Simulation summary

formula & symmetry & system & theory & remark & result & experiment \\
\hline
rhombohedral ordered Al0.4In0.6P0.8Sb0.2 & No. 160 & - & DFT-HSE06 & - & computed lowest direct bandgap 0.256 eV & - \\
wurtzite ZnTe & P63mc & +1.5% biaxial strain in the (10-10) plane & DFT-PBEsol & without LO-TO splitting & top zone-centre optical mode 179 cm^-1 & unstrained ZnTe (F-43m): highest zone-centre phonon = 176.8 cm⁻¹ (inelastic neutron scattering at room temperature) \\
monoclinic ordered PtZr0.5Ti0.5S2Se2 & No. 12 & - & DFT (LDA) & - & formation energy -0.83 eV/atom & - \\
orthorhombic MgGeZn2S4 & No. 25 & - & DFT-PBEsol & - & average volume per atom 24.5 Å3/atom & - \\
tetragonal ScNbMoGa & No. 99 & - & PET-OMat-S (machine-learned potential) & - & elastic tensor component C44 48.54 GPa; νH 0.303; vL (polycrystal) 5.165 km s⁻¹; shear sound speed (polycrystalline) 2.747 km s⁻¹; Debye temperature from elastic constants 350.1 K & - \\
NaAgF6 & R-3 & +1% uniaxial strain along [1-100] & DFT-r2SCAN & - & strain energy 0.056 meV atom⁻¹; longitudinal stress in uniaxial tension (+) or compression (−) 0.137 GPa & - \\
rhombohedral PbCdSeTe & No. 160 & - & PET-OMAD-S (machine-learned potential) & - & formation energy -0.40 eV/atom & - \\
Si2GeSn & P3m1 & at 0.5 GPa & DFT-HSE06 & doubtful & computed lowest direct bandgap 0.318 eV & - \\